Boltzmann equation in the hybrid HSE06 predicts that orthorhombic GeRaSr in Pnma, no. 62 (temperature: 300) has a mean width of the phonons, as a share of their frequency, at 300 K by the Boltzmann equation in HSE06 of 2.61 % and a share of the lattice thermal conductivity that is tunnelling between modes at 300 K by the Boltzmann equation in HSE06 of 12.36 %.

DFT (r2SCAN) gives tetragonal AlMo2N3Ti3 in P4/mmm, no. 123 a shear modulus of 131 GPa and a Young's modulus of 333 GPa.

DFT (r2SCAN) predicts that orthorhombic BaBeI6K2 in Cmc21, no. 36 has a bulk modulus of 11 GPa.

a fit to the RPA's screening (on r²SCAN's bands) predicts that alpha-beryllium oxide has an inverse range of the screening of 1.54 Å⁻¹.

DFT (r2SCAN) gives hexagonal C3Hf2Zr3 in P63/mmc, no. 194 a spin polarisation of the current, negative for the minority spin of 0.00 %, a lowest plasma frequency of any direction of 1.97 eV, a highest plasma frequency of any direction of 2.80 eV, a resistivity times mean free path of 26.7 10⁻¹⁶ Ω m², a resistivity times mean free path, along the best axis of 23.1 10⁻¹⁶ Ω m² and a resistivity times mean free path, along the worst axis of 38.9 10⁻¹⁶ Ω m².

r²SCAN+rVV10 predicts that CdP2 in Pna21 (temperature: 300) has a lattice thermal conductivity along c at 300 K by the Boltzmann equation in r2SCAN of 9.67 W/(m K). When CdP2 (P43212) is measured, the thermal conductivity is 15 W/(m K) (single crystal, 300 K).

G0W0 from r²SCAN, before the exciton predicts that triclinic As4Br2Cl4F7ORb3 in P1, no. 1 has a theoretical band gap by G0W0, before the exciton of 7.04 eV.

DFT (r2SCAN) predicts that orthorhombic Cs2Te3Zr in Cmcm, no. 63 has a volume of 46.0 Å³ per atom.

DFT (r2SCAN) predicts that zinc-blende AlAs in F-43m has a shear modulus of 45 GPa and a Young's modulus of 113 GPa. In experiments on it, the shear modulus is 44 GPa and the Young's modulus is 116 GPa.

r²SCAN+rVV10 gives TaReO6 in P1 an energy of formation of -2.23 eV per atom.

DFT (r2SCAN) predicts that hexagonal C6HfSn in P63mc, no. 186 has a theoretical band gap of 0.51 eV.

DFT (r2SCAN) gives the (1-10) surface of NdAc3Be4O10 in P1 a surface energy of 1.32 J/m².

DFT (r2SCAN) predicts that the (312) facet of cubic Ge3Nb12Sb in Fm-3, no. 202 has a surface energy of 2.07 J/m².

hybrid DFT (HSE06) gives tetragonal GaHfNbO6 in I-4, no. 82 an energy of formation of -2.77 eV per atom.

r²SCAN+rVV10 predicts that SnF3 in R-3 has an energy of formation of -2.61 eV per atom.

hybrid DFT (HSE06) gives orthorhombic Ag2BaP4 in Fddd, no. 70 a theoretical band gap of 0.00 eV.

hybrid DFT (HSE06) predicts that tetragonal AgAlGeO4 in I-4, no. 82 has a theoretical least direct gap of 3.94 eV.

DFT (r2SCAN) gives the (100) facet of cubic CLiSc3 in Pm-3m, no. 221 a surface energy of 1.01 J/m².

r²SCAN+rVV10 gives monoclinic ErNbO6Sr2 in P21/c, no. 14 a change of the mean refractive index with pressure of 0.68 10⁻³ per GPa, a largest stress-optic coefficient of 4.70 per TPa, a largest acousto-optic figure of merit for longitudinal sound of 0.34 10⁻¹⁵ s³/kg and a largest Brillouin figure n⁷p²/ρv of 27.6 10⁻⁹ m² s/kg.

hybrid DFT (HSE06) gives orthorhombic O5Sn2Sr in Cmcm, no. 63 a volume of 13.7 Å³ per atom.

DFT (r2SCAN) predicts that cubic N8WZr6 in Fm-3m, no. 225 (remark: the magnetic order is undecided) has a net moment of 0.03 μB per atom.

r²SCAN+rVV10 predicts that trigonal molybdenum diselenide in P31m, no. 157 has an energy of formation of -0.58 eV per atom. Measurements on MoSe2 (P63/mmc) find a formation enthalpy of -234.4 kJ/mol, or -0.8098 eV/atom (298 K, fluorine combustion calorimetry).

DFT (PBEsol) predicts that monoclinic Al6Ba3O16Si2 in C2, no. 5 has a shear modulus of 40 GPa and a Young's modulus of 102 GPa.

DFT (r2SCAN) predicts that monoclinic B2O4V in C2/c, no. 15 has a shear modulus of 135 GPa and a Young's modulus of 333 GPa.

r²SCAN+rVV10 predicts that orthorhombic Cu2SiTe3 in Pnma, no. 62 has a volume of 25.5 Å³ per atom.

r²SCAN with independent particles and HSE06's gap, where absorption reaches 1 per μm predicts that monoclinic CaLa2O9Ti2Zn in P21/c, no. 14 (gap: HSE06, wavelength: 589, thickness: 500) (remark: by direct transitions alone, 0.14 eV above the indirect gap) has a photon energy at which absorption reaches 1 per μm of 4.72 eV.

ensemble Monte Carlo (on r²SCAN's valleys corrected by HSE06) gives ZnBeS2 in P-4m2 (bands: hse06, direction: fastest, kelvin: 300, field: 100, length: 50) a maximum drift velocity of electrons of 1.57 10⁷ cm/s, a field at which electrons reach 90% of their maximum velocity of 160 kV/cm, a fall of the electrons' velocity between the field of its maximum and twice that field of 17 %, a drift velocity of electrons at 100 kV/cm of 1.19 10⁷ cm/s, a mean energy of electrons at 100 kV/cm of 0.077 eV and a mean velocity of electrons over their first 50 nm at 100 kV/cm of 1.12 10⁷ cm/s.

r²SCAN+rVV10 predicts that rhombohedral Ga2Ir3S2 in R-3m, no. 166 has a density of 11.61 g/cm³, an energy above competing phases of 159 meV/atom, a cohesive energy of 5.34 eV/atom and a states at Fermi level of 0.50 per eV per atom.

r²SCAN+U gives the (110) facet of cubic ErRu2Zr in Fm-3m, no. 225 a work function of 3.91 eV.

DFT (r2SCAN) predicts that the (010) facet of orthorhombic B4ScW in Cmmm, no. 65 has a work function of 4.11 eV.

vdW-DF3-opt2 predicts that hexagonal Al2Ba3Pt4 in P-62m, no. 189 has an energy of formation of -0.80 eV per atom.

r²SCAN's bands fitted to HSE06's (with spin-orbit coupling) predicts that ScSbTe3 in R3m (temperature: 300, bands: hse06, carriers: holes, doping: 19) has a band gap of the bands used, in HSE06 with spin-orbit coupling of 0.52 eV.